With DFT (PBEsol), we obtain for NaSe (space group No. 194) a formation energy from the elements of -0.80 eV per atom. Experiment gives NaSe (P63/mmc) a formation enthalpy of -193.9 kJ/mol, or -1.005 eV/atom (reaction calorimetry in liquid ammonia).
Calculations on TaMoAs2(10-10) (space group No. 164) (11.5 Å thin film) with DFT (PBEsol) yield a WF of 4.61 eV.
Calculations on the (110) surface of K2GeF6 (space group Fm-3m) (11.6 Å film) with DFT (r2SCAN) yield a surface formation energy of 0.20 J/m^2.
Calculations on CaHfBr6 (space group No. 51) with rVV10 yield an average volume per atom of 27.6 A^3/atom.
Calculations on K2SiF2Br2Cl2 (space group No. 69) with MVS (remark: doubtful) yield a hole effective mass (harmonic mean over directions) of 1.426 mₑ.
Calculations on the (001) surface of ZrNiGe (space group Pnma) (10.9 Å film) with r²SCAN+rVV10 yield a WF of 3.54 eV.
With r²SCAN+rVV10, we obtain for Au substituting for Ag in Ag3NO3Se (space group R3c) (1 in 12) a substitutional energy of 0.44 eV.
Calculations on Mg3Pd4Al2 (space group No. 164) with EAM (force field) yield an average volume per atom of 17.5 A^3/atom.
Calculations on MgCoO3(0001) (space group No. 148) (18.0 Å thin film) with r²SCAN+rVV10 yield a WF of 7.19 eV.
With DFT (PBEsol), we obtain for BaZnAl3 (space group No. 119) a compression modulus of 55 GPa.
With hybrid DFT (HSE06), we obtain for BaPb2Zr3O9 (space group C2) a computed band gap of 4.75 eV.
Calculations on MgSc5Se6 (space group No. 12) with HISS yield a density of electronic states g(E) within roughly 0.4 eV on either side of the Fermi level of 0.412 states/eV per atom.
With DFT (r2SCAN), we obtain for Ba2AuO2I(11-20) (space group No. 166) (8.7 Å thin film) a surface formation energy of 0.44 J/m^2.
With DFT (r2SCAN), we obtain for a sheet of MoSn4S10 (space group No. 12) (layer count 2) (remark: doubtful: the cells may differ in a second way, such as a distortion that only some of them made, so their differences needn't come from the stated change) a WF of 6.27 eV.
Calculations on the (001) surface of Hf2ZrCN2 (space group Immm) (9.7 Å film) with hybrid DFT (HSE06) yield a computed band gap of 0.00 eV.
Calculations on the point defect Ag_W in WAlO4 (space group No. 12) (1 of 8 replaced) with hybrid DFT (HSE06) yield a lattice constant a of 9.150 angstrom, a unit-cell edge length b of 5.780 angstrom, a c of 4.582 angstrom, a mean dopant-site bond length (CN = 6) of 2.188 angstrom and a relative change in volume per atom of 2.496 %.
Calculations on KP(100) (space group No. 19) (9.0 Å thin film) with MS-PBEl (remark: doubtful: it includes the strain energy of another functional's geometry) yield a surface formation energy of 0.32 J/m^2.
Calculations on Zr4Zn3Al(110) (space group No. 123) (4.3 Å thin film) with DFT (PBEsol) yield a surface formation energy of 1.77 J/m^2.
Calculations on NbNiSi(100) (space group No. 129) (3.5 Å thin film) with DFT-LDA (remark: doubtful: it includes the strain energy of another functional's geometry) yield a surface formation energy of 2.87 J/m^2.
With SG4, we obtain for ordered Hg0.2Zn0.8Te(100) (space group No. 44) (8.7 Å thin film) a CBM depth below vacuum of 3.57 eV.
With DFT-LDA, we obtain for ordered YIn0.2Al0.8(110) (space group No. 123) (5.1 Å thin film) (remark: doubtful: it includes the strain energy of another functional's geometry) a surface formation energy of 1.29 J/m^2.
Calculations on the point defect Al_Sn in SnB2O3F2 (space group No. 157) (1 of 8 replaced) with r²SCAN+rVV10 yield a substitutional energy of -0.30 eV.
With LAK, we obtain for the point defect Ga_Si in B20 NiSi (Ga doping level: 25%) a density of electronic states g(E) within roughly 0.4 eV on either side of the Fermi level of 0.283 states/eV per atom.
Calculations on L10 VRh(110) (3.8 Å thin film) with DFT (PBEsol) yield a surface formation energy of 2.88 J/m^2.